Simulation summary

TiTaP2 in R-3m, #166 by r2SCAN → volume 16.4 Å³/atom
alpha-iron sesquioxide in R-3c, #167 by r2SCAN+U → volume 10.1 Å³/atom; vs observed: volume = 10.06 Å³/atom (diffraction)
CoCuBe2 in P4/mmm by r2SCAN → volume 9.1 Å³/atom
Ba2MnPt2 in P-3m1, #164 by r2SCAN+rVV10 → volume 32.4 Å³/atom
MgPdTe in F-43m by r2SCAN → volume 21.4 Å³/atom
ZrSnO3 in P2_1/c, #14 by HSE06 → volume 16.0 Å³/atom
pyrochlore aluminum trifluoride by r2SCAN → volume 13.9 Å³/atom; vs observed: AlF3 (R-3c): volume = 10.92 Å³/atom (diffraction)
Sc3Co7Ni5 in Fm-3m by r2SCAN → volume 12.7 Å³/atom
CsPd2Cu4P2 in P4/mmm, #123 by r2SCAN → volume 18.9 Å³/atom
IrPd12Pt12Cu7 in Pm-3m by r2SCAN → volume 14.3 Å³/atom
Sr8Ti7SiO24 in R-3 by r2SCAN → volume 11.7 Å³/atom
ScAl3C3 in Pnma by SCAN → volume 11.5 Å³/atom; vs observed: ScAl3C3 (P63/mmc): volume = 11.68 Å³/atom (diffraction)